Computed values

DFT-PBE gives LaPb3 (Pm-3m) a DOS near E_F (about ±0.4 eV) of 0.636 states/eV per atom.
DFT (r2SCAN) predicts that fluorite-type AuGa2 (under 5 GPa) has a resistivity ρ at 300 K of 9 micro-ohm cm. Experiment gives AuGa2 (Fm-3m) at ambient pressure a resistivity of 13 μΩ cm (295 K, quoted from Jan et al.).
DFT-PBEsol gives phi-AgIn2 (I4/mcm) (-1% biaxial strain in the (001) plane) (remark: doubtful) a total energy per atom referenced to zero strain of 1.901 meV atom⁻¹.
rev-vdW-DF2 predicts that D022 titanium trialuminide has a ΔE_f of -0.4 eV atom⁻¹. Experimentally, it has a formation enthalpy of -34 kcal/mol.
DFT-PBE predicts that MoSi2C3 (P3m1) has a DOS near E_F (about ±0.2 eV) of 0.238 states/eV per atom.
DFT-PBEsol gives Ga2AlP2Sb (Cm) a speed of sound (shear waves, polycrystal) of 3.142 km/s and a Debye temperature from elastic constants of 366.8 K.
DFT (r2SCAN) gives rock-salt ZnO (Fm-3m) (at 3 GPa) a hole effective mass (harmonic mean over directions) of 0.777 mₑ. In experiments on ZnO (P63mc) at ambient pressure, the hole mass is 0.59 m_e (overall value).
optB86b-vdW gives antifluorite diberyllium carbide (uniaxial [111] strain of +1.6%, laterally clamped) a total energy per atom referenced to zero strain of 2.397 meV atom⁻¹ and a uniaxial stress σ (positive in tension) of 6.948 GPa.
PET-OMat-S (machine-learned potential) predicts that zinc-blende cadmium(II) telluride (ε_[001] = +3%, uniaxial) has a total energy per atom referenced to zero strain of 2.395 meV atom⁻¹ and a uniaxial stress σ (positive in tension) of 0.727 GPa.
MACE-MPA-0 (machine-learned potential) predicts that AuCuSn2 (P-3m1) has an average volume per atom of 22 A^3/atom.
DFT-PBEsol predicts that AlBP2 (P-4m2) (-0.75% biaxial strain in the (110) plane) has a bulk modulus B of 120 GPa.
DFT (r2SCAN) gives rock-salt HfN (Fm-3m) an electron-phonon coupling strength λ of 0.968 and a conduction-electron mean free path at 300 K of 4.324 nm.
DFT-PBE gives Mg2ZnO3 (I4/mmm) (ε_biax = +0.75% in the (001) plane) an electron effective mass m* of 0.29 mₑ.
PET-OMat-S (machine-learned potential) predicts that Hf2NbCN2 (P3m1) has a ΔE_f of -1.4 eV atom⁻¹.
PET-OMAD-S (machine-learned potential) predicts that ordered Na0.25Li0.75I (Pm-3m) has an average volume per atom of 28 A^3/atom.
DFT-PBEsol gives InBN2 (P-4m2) a theoretical E_g of 0.8 eV.
DFT-PBEsol predicts that Ga2AlN3 (P3m1) (ε_biax = +1% in the (0001) plane) has a lattice strain Δd/d_0 of the (0001) planes of -0.417 %.
RPBE gives Ta2VB6 (R-3m) a DOS near E_F (about ±0.4 eV) of 0.391 states/eV per atom.
WC gives cadmium diarsenide (I4122) (remark: doubtful: the gap is so narrow that the bands may be inverted) a hole effective mass (harmonic mean over directions) of 0.165 mₑ. As measured, it has a hole mass of 0.094 m_e (tetragonal, single crystal, longitudinal, cyclotron resonance).
DFT-PBEsol gives rock-salt lanthanum monosulphide (Fm-3m) (ε_biax = -0.8% in the (001) plane) a DOS near E_F (about ±0.2 eV) of 0.548 states/eV per atom, a mean Fermi velocity ⟨v_F⟩ of 7.161 10⁵ m/s, a direction-averaged ω_p of 5.922 eV, a bare in-plane plasma frequency ω_p,ab of 5.954 eV, an intraband plasma frequency ω_p (E ∥ c) of 5.858 eV and an orientation-averaged ρλ product of 10.82 10⁻¹⁶ Ω m².
DFT-PBEsol gives Al3P2As (I-4m2) (remark: doubtful) an electron effective mass m* of 0.32 mₑ.
MACE-MPA-0 (machine-learned potential) predicts that cubic titanium(II) hydride (ε_biax = -3% in the (001) plane) has an average volume per atom of 7 A^3/atom. Experiment gives unstrained TiH2 (Fm-3m) a volume of 7.42 Å³/atom (diffraction).
PET-OMAD-S (machine-learned potential) predicts that antifluorite disodium selenide (Fm-3m) (ε_biax = +1% in the (111) plane) has an average volume per atom of 26 A^3/atom. In the lab, unstrained Na2Se (Fm-3m) shows a volume of 26.31 Å³/atom (diffraction).
SevenNet-l3i5 (machine-learned potential) predicts that α-titanium (P63/mmc) (ε_biax = -2.4% in the (0001) plane) has an average volume per atom of 17 A^3/atom. When unstrained Ti (P63/mmc) is measured, the volume is 17.64 Å³/atom (diffraction).